potassium molybdenum rhenium oxide (K5Mo3Re8O31) (Amm2, no. 38); r²SCAN; E_form -1.91 eV per atom
BeSO4 (beryllium sulphate) (Pc, no. 7); PBE; volume 12.2 Å³/atom [expt.: BeSO4 (I-4): volume = 11.59 Å³/atom (diffraction)]
Na3MoO3F3 (R3); r²SCAN; density 3.42 g cm⁻³; energy relative to competing phases -22 meV atom⁻¹; cohesive energy (E_coh) 4.64 eV per atom
NiPO4 (nickel(III) phosphate) (Cmcm, no. 63); r²SCAN+U; maximum atomic magnetic moment μ_max 1.76 μB; net magnetization 0.49 T; absolute value of the spin polarization at EF 32 %; ferromagnetic stabilization energy relative to the lowest competing magnetic order 10 meV per magnetic atom
sodium lithium molybdenum fluoride (NaLi2MoF6) (R3, no. 146); r²SCAN (remark: the magnetic order is undecided); magnetization M 0.30 Bohr magnetons per atom
palladium technetium chloride (PdTcCl6) (P-1, no. 2); r²SCAN+rVV10; E_form -0.86 eV per atom
titanium vanadium oxide (Ti2VO6) (P42/mnm, no. 136); PBE; magnetization M 0.11 Bohr magnetons per atom
cesium niobium vanadium selenide (Cs2NbVSe6) (Cm, no. 8); r²SCAN; magnetization M 0.00 Bohr magnetons per atom